Simulation summary

Experimentally, Ti3Rh5 (Pbam) has a volume of 14.24 Å³/atom (diffraction). When Ti3Rh5 intermetallic (#55) is calculated with MACE-MPA-0 (machine-learned potential), the volume per atom is 14.6 Å³/atom.
When Nb3ZrO8 (Cmmm) is calculated with DFT (r2SCAN), the volume per atom is 10.4 Å³/atom.
We ran SevenNet-0 (machine-learned potential) on copper indium aluminum oxide (Cu2InAlO4) (#12) (+1% biaxial strain parallel to (001)) and found that its volume per atom is 12.4 Å³/atom.
When PbHgTe2 (R-3m) (at 1 GPa) is calculated with MACE-MPA-0 (machine-learned potential), the volume per atom is 31.3 Å³/atom.
When Pb4SSeTe2 (Pmm2) (-0.8% biaxial strain in the (010) plane) is calculated with DFT-PBE, the volume per atom is 31.4 Å³/atom.
In experiments on MoSi2 (I4/mmm), the volume is 13.42 Å³/atom (diffraction). When MoSi2 (Fm-3m) is calculated with DFT (r2SCAN), the volume per atom is 16.5 Å³/atom.
We ran PET-MAD-S 1.6 (machine-learned potential) on hafnium sulfide (HfS) (#225) and found that its volume per atom is 16.9 Å³/atom.
As measured, Pd (Fm-3m) has a volume of 14.71 Å³/atom (diffraction). We ran optB86b-vdW on Pd (#229) and found that its volume per atom is 15.0 Å³/atom.
When magnesium cadmium telluride (MgCdTe2) (#123) is calculated with PET-OMAD-S (machine-learned potential), the volume per atom is 26.4 Å³/atom.
When GaSbN2 (#156) is calculated with MACE-MPA-0 (machine-learned potential), the volume per atom is 17.3 Å³/atom.
As measured, unstrained Mn5Si3 (P63/mcm) has a volume of 12.38 Å³/atom (diffraction). When manganese silicide (Mn5Si3) (#193) (uniaxial strain ε = -1% along [11-20]) is calculated with MACE-MPA-0 (machine-learned potential), the volume per atom is 11.7 Å³/atom.
We ran PET-OMat-S (machine-learned potential) on In2PSb (#166) (+1% biaxial strain parallel to (0001)) and found that its volume per atom is 25.1 Å³/atom.
When cobalt copper cadmium nitride (Co3Cu3Cd2N2) (#115) (+0.8% biaxial strain parallel to (001)) is calculated with DFT-PBEsol, the volume per atom is 11.4 Å³/atom.
Measurements on unstrained CaCu3Ti4O12 (Im-3) find a volume of 10.09 Å³/atom (diffraction). We ran PET-OMat-S (machine-learned potential) on A-site-ordered perovskite CaCu3Ti4O12 (-0.75% biaxial strain parallel to (111)) and found that its volume per atom is 10.3 Å³/atom.
We ran PET-OMat-S (machine-learned potential) on Ti4GeSi7 (#5) (uniaxial strain ε = +1% along [001]) and found that its volume per atom is 14.5 Å³/atom.
We ran revPBE+D3(BJ) on cesium potassium chloride (CsKCl2) (#63) and found that its volume per atom is 37.2 Å³/atom.
When unstrained Li8GeO6 (P63cm) is measured, the volume is 9.37 Å³/atom (diffraction). When Li8GeO6 (#185) (uniaxial strain ε = +3% along [1-100]) is calculated with PET-OMAD-S (machine-learned potential), the volume per atom is 9.4 Å³/atom.
When RbTlBi2O4 (C2) is calculated with SevenNet-0+D3(BJ) (machine-learned potential), the volume per atom is 20.9 Å³/atom.
When CoAuAs2S2 (#4) (+1.5% biaxial strain parallel to (010)) is calculated with DFT-PBE, the volume per atom is 17.6 Å³/atom.
When ruthenium nickel silicide (RuNi7Si4) (#164) (5 GPa) is calculated with GFN1-xTB (tight binding), the volume per atom is 12.0 Å³/atom.
When ZrSiTe (P4/nmm) is measured, the volume is 21.58 Å³/atom (diffraction). When ZrSiTe (P4/nmm) is calculated with MACE-MPA-0 (machine-learned potential), the volume per atom is 23.8 Å³/atom.
We ran MS2 on tin germanide (SnGe) (#216) (6 GPa) and found that its volume per atom is 26.2 Å³/atom.
In the lab, unstrained NbO2 (I41/a) shows a volume of 11.71 Å³/atom (diffraction). When niobium oxide (NbO2) (#141) (-0.5% biaxial strain parallel to (001)) is calculated with DFT (r2SCAN), the volume per atom is 11.7 Å³/atom.
We ran DFT-PBEsol on Sn5Ge4C (#160) and found that its volume per atom is 25.9 Å³/atom.